Simulation summary

compound	symmetry	system	functional	remark	result	expt.
NiMnO(PO4)	C2/c	-	r²SCAN+U	-	crystallographic density Dx 4.27 g/cm^3	-
Ni3UO6	C2/m	-	PET-OMat, harmonic (on a structure that the potential relaxed and DFT didn't)	-	wavenumber of the lowest-lying q = 0 optical phonon computed with an ML potential (negative for an unstable mode) 109 cm⁻¹; maximum phonon frequency at Γ from a machine-learned interatomic potential (no NAC) 654 cm⁻¹; lowest phonon frequency at cell-doubling wavevectors from a machine-learning potential (negative if imaginary) 65 cm⁻¹; frequency of the most unstable phonon mode with a machine-learned interatomic potential (negative, or 0 if all modes are stable) 0 cm⁻¹; MLIP maximum phonon frequency 672 cm⁻¹; ⟨ωph⟩ (ML potential) 323 cm⁻¹	-
CoFe2TcO6	R3	-	r²SCAN+U	-	crystallographic density Dx 5.81 g/cm^3	-
Ag3Au2In5Se10	C2	-	r²SCAN+rVV10	-	shear elastic modulus 12 GPa; E 31 GPa	-
CsRbTl2F4	I4/mmm	-	DFT-r2SCAN	-	calculated bandgap energy 3.13 eV	-
NaLu4O4I5	Pm	-	DFT-PBE	-	magnetic moment per atom 0.00 μB/atom	-
MgAu2In	Fm-3m	-	DFT-r2SCAN	-	compression modulus 98 GPa	-
Li4CrSe2Br3	P-3m1	-	r²SCAN+rVV10	the magnetic order is undecided	magnetic moment per atom 0.30 μB/atom	-
layered LiFeO2	R-3m	-	DFT-HSE06	-	magnetic moment per atom 1.25 μB/atom	-
NaSn2As2	R-3m	-	r²SCAN+rVV10	-	E_form -0.33 eV/atom	-
CrWCl6	R3	-	r²SCAN+U	-	maximum local magnetic moment 2.86 μB; volume magnetization μ0M 0.25 T; E(lowest non-FM order) − E(FM) 9 meV per magnetic atom	-
Fe8CH	Immm	-	DFT-r2SCAN	-	magnetic moment per atom 2.04 μB/atom	-
Na2Ca3Si6O16	P-1	-	DFT-r2SCAN	-	magnetic moment per atom 0.00 μB/atom	-
Ni3Bi2Se2	R-3m	-	r²SCAN+rVV10	-	crystallographic density Dx 9.58 g/cm^3; energy relative to the most stable decomposition products 76 meV per atom; atomization energy per atom 3.78 eV/atom; N(EF) 0.42 per eV per atom	Ni3Bi2Se2 (Bi2Ni3S2 type (parkerite), C2/m): density = 9.21 g/cm³ (single crystal, X-ray density, X-ray diffraction)
NaLiCo2N2	P-4m2	-	DFT-r2SCAN	-	magnetic moment per atom 0.00 μB/atom	-
LiMgMn2Te4	I-4	-	DFT-PBE	-	magnetic moment per atom 1.12 μB/atom	-
Na2BaZnAs2	Pmc2_1	-	DFT-HSE06	-	calculated bandgap energy 0.41 eV	-
BaY2NiO5	Immm	double counting: following, kelvin: 600	PBEsol+DMFT at 600 K, paramagnetic	-	paramagnetic bandgap Eg calculated with DMFT 2.7 eV; maximum persistent local magnetic moment along one axis in the paramagnetic state (DMFT) 1.9 μB; largest DMFT instantaneous local moment m_inst along the spin quantisation axis 1.90 μB	BaY2NiO5 (Immm): band gap = 2.3 eV (photoemission and inverse photoemission)
CsBe4AsP2	P4/mmm	-	r²SCAN+rVV10	-	E_form -0.42 eV/atom	-
ZrTiN2I2	Pmmn	spin-restricted	r²SCAN+rVV10	-	V/N 22.5 Å³ per atom	-
SrCuSi	P6_3/mmc	-	DFT-r2SCAN	-	magnetic moment per atom 0.00 μB/atom	-
Mn2NiIr	P4/mmm	-	DFT-r2SCAN	-	E_form -0.38 eV/atom	-
LiLaMnTe3	Cmcm	-	DFT-r2SCAN	-	V/N 27.3 Å³ per atom	-
LuYAl2O6	Pmc21	-	DFT-PBE	-	magnetic moment per atom 0.00 μB/atom	-
Th2TeI2	R-3m	-	DFT-PBE	-	magnetic moment per atom 0.00 μB/atom	-
MgPb5	R-3c	-	DFT-r2SCAN	-	magnetic moment per atom 0.00 μB/atom	-
Pd2Ga	P-62m	-	DFT-PBE	-	E_form -0.58 eV/atom	Pd2Ga (Pnma): formation enthalpy = -193 kJ/mol (give or take 0.021, by high-temperature direct synthesis calorimetry)
BaHgO2	R-3m	-	DFT-r2SCAN	-	crystallographic density Dx 6.44 g/cm^3; atomization energy per atom 3.82 eV/atom	-
Sr(OH)F	P1	-	r²SCAN+rVV10	-	E_form -2.82 eV/atom	-
AlB3O6	C2	-	DFT-PBE	-	V/N 19.6 Å³ per atom	-
Mg2Ir2BeB	P3_212	-	DFT-r2SCAN	-	magnetic moment per atom 0.00 μB/atom	-
CaF2	Fm-3m	-	DFT-r2SCAN	-	crystallographic density Dx 3.22 g/cm^3; energy relative to the most stable decomposition products -1359 meV per atom; atomization energy per atom 5.53 eV/atom	density = 3.19 g/cm³ (298 K, Eu-activated), cohesive energy = 372.6 kcal/mol